{"compound": "Ca7Tl3N2", "space_group": "Cmmm", "method": "DFT (r2SCAN)", "resistivity ρ at 300 K [micro-ohm cm]": 36}
{"compound": "AgNbSe₂", "space_group": "P6₃/mmc", "method": "DFT (r2SCAN)", "formation energy [eV atom⁻¹]": -0.6}
{"compound": "CaInBr3", "space_group": "Cmcm", "method": "r²SCAN+rVV10", "formation energy [eV atom⁻¹]": -1.7}
{"compound": "Li₃LuF₆", "space_group": "C2", "method": "r²SCAN, of the electrons alone, at long wavelengths", "birefringence": 0.034, "optical index n": 1.427}
{"compound": "Cu₂MoSe₄", "space_group": "I4̄2m", "method": "DFT (r2SCAN)", "largest principal effective mass of holes [m_0]": 6.54, "energy separation between the highest and second-highest valence bands at the VBM k-point [eV]": 0.02, "minimum energy separation to the next conduction band for states near the CBM [eV]": 0.00, "smallest energy separation to the next band among states near the valence band maximum [eV]": 0.00, "max(⟨m_e*⟩, ⟨m_h*⟩) [m_0]": 1.98}
{"compound": "Li₂OsPt", "space_group": "P6̄m2", "method": "DFT (r2SCAN)", "mass density [g/cm^3]": 12.22, "energy relative to competing phases [meV per atom]": 205, "cohesive energy of the solid [eV atom⁻¹]": 4.45, "density of states at the Fermi energy [per eV per atom]": 0.44}
{"compound": "Cs2Cd6As5", "space_group": "R3m", "method": "DFT (r2SCAN)", "total magnetic moment per atom [μB per atom]": 0.0}
{"compound": "SrThSb", "space_group": "I4/mmm", "method": "r²SCAN+rVV10", "formation energy [eV atom⁻¹]": -0.9}
{"compound": "CuCrSe₂", "space_group": "R3m", "method": "DFT (r2SCAN)", "energy separation between the highest and second-highest valence bands at the VBM k-point [eV]": 0.00, "minimum energy separation to the next conduction band for states near the CBM [eV]": 0.55, "smallest energy separation to the next band among states near the valence band maximum [eV]": 0.00}
{"compound": "Cs₂PdPb₆", "space_group": "P6̄2m", "method": "r²SCAN+rVV10", "mass density [g/cm^3]": 7.81, "energy relative to competing phases [meV per atom]": 73, "cohesive energy of the solid [eV atom⁻¹]": 2.95, "density of states at the Fermi energy [per eV per atom]": 0.50}
{"compound": "LaGaAl", "space_group": "P6̄m2", "method": "DFT (r2SCAN)", "resistivity ρ at 300 K [micro-ohm cm]": 42}
{"compound": "NaCuCO3", "space_group": "Ibca", "method": "r²SCAN+rVV10", "formation energy [eV atom⁻¹]": -1.5}
{"compound": "CaMgPd", "space_group": "P6̄2m", "method": "DFT (r2SCAN)", "calculated E_g [eV]": 0.0}
{"compound": "NaCaCu₂As₂", "space_group": "P3̄m1", "method": "DFT (r2SCAN)", "r2SCAN plasma frequency [eV]": 3.93, "300 K resistivity of 8-nm-wide square nanowires calculated with the r²SCAN functional [micro-ohm cm]": 19.4, "r2SCAN electron-phonon resistivity at 77 K in the Ziman approximation [micro-ohm cm]": 1.96, "phonon-limited temperature coefficient of resistivity α (r2SCAN, 300 K) [% per K]": 0.369, "τ_Drude (300 K, r2SCAN) [fs]": 23.8, "maximum-to-minimum directional resistivity ratio": 254.98}
{"compound": "Mg₂NF", "space_group": "I4₁/amd", "method": "hybrid DFT (HSE06)", "total magnetic moment per atom [μB per atom]": 0.0}
{"compound": "V2O5", "space_group": "Pmna", "measured": "V2O5 (Pmmn): smallest direct gap = 2.3 eV (powder, diffuse reflectance)", "method": "hybrid DFT (HSE06)", "calculated smallest direct band-gap energy E_g,dir [eV]": 3.35}
{"compound": "rock-salt ScS", "measured": "formation enthalpy = -413 kJ/mol (NaCl type, 298 K)", "method": "DFT (PBEsol)", "formation energy [eV atom⁻¹]": -2.0}
{"compound": "KCu₃Te₂", "space_group": "C2/m", "method": "r²SCAN+rVV10", "total magnetic moment per atom [μB per atom]": 0.0}
{"compound": "Ti2CuN", "space_group": "P63/mmc", "method": "DFT (r2SCAN)", "formation energy [eV atom⁻¹]": -1.0}
{"compound": "K₄Ta₄Si₃O₁₈", "space_group": "P4̄3m", "method": "DFT (r2SCAN)", "hydrostatic piezoelectric charge coefficient [pC/N]": 0.0, "max. piezoelectric shear coefficient d_shear [pC/N]": 9.8, "maximum thickness-shear electromechanical coupling coefficient k² [%]": 5.4}
{"compound": "K₂VMo₅S₆", "space_group": "Pm", "method": "r²SCAN+rVV10", "calculated E_g [eV]": 0.0}
{"compound": "TiV₄B₄P₃", "space_group": "P6̄m2", "method": "r²SCAN+rVV10", "formation energy [eV atom⁻¹]": -0.9}
{"compound": "SrNbO₂N", "space_group": "I4cm", "method": "r²SCAN+rVV10", "mass density [g/cm^3]": 5.68, "energy relative to competing phases [meV per atom]": 16, "cohesive energy of the solid [eV atom⁻¹]": 6.44}
{"compound": "BaTi(BO₃)₂", "space_group": "R3̄m", "method": "DFT (r2SCAN)", "formation energy [eV atom⁻¹]": -3.0}